Simulation summary

Cu2Sn [#227] by r2SCAN → volumetric mass density 8.884 g cm⁻³, average nearest-neighbor distance ⟨dNN⟩ 2.678 Å, lattice constant a 7.163 Å, average Sn-site bond length (16 nearest neighbors) 3.003 Å
TaMo5 [#12] by LDA → electronic density of states near the Fermi level (within about 0.2 eV) 0.516 states/eV per atom
D022 VNi3 [I4/mmm], -0.8% uniaxial strain along [001] by r2SCAN → lattice constant a 3.500 Å, unit-cell edge length c 7.073 Å, volumetric mass density 8.703 g cm⁻³, average nearest-neighbor distance ⟨dNN⟩ 2.475 Å, shortest Ni–X distance (X in the first shell) 2.475 Å, d_max from Ni to its first coordination shell 2.488 Å; vs observed: unstrained VNi3 (I4/mmm): a = 3.522, c = 7.184 Å (diffraction)
M-YTaO4 [#15] by PBE0 → calculated Eg (direct) 6.689 eV; vs observed: band gap 5.0 eV (transmittance)
LiAuH2 [#166] by r2SCAN → lattice constant a 3.205 Å, unit-cell edge length c 14.30 Å, volumetric mass density 8.064 g cm⁻³, average nearest-neighbor distance ⟨dNN⟩ 1.731 Å, shortest H–X distance (X in the first shell) 1.644 Å, d_max from H to its first coordination shell 1.644 Å
RuNiCuAl3 [#99] by LDA → V/N 12 Å³/atom
HgCd3Se2Te2 [#38] by PBEsol → arithmetic mean of the Voigt and Reuss shear moduli 14.00 GPa, Hill Young's modulus EH 38.12 GPa, ν_VRH 0.362, longitudinal wave speed cL in a polycrystal 3.195 km/s, aggregate shear-wave velocity VS 1.488 km/s, Debye temperature from elastic constants 158.4 K
Zr2Nb2VN5 [#156] by r2SCAN → enthalpy of formation -1.3 eV atom⁻¹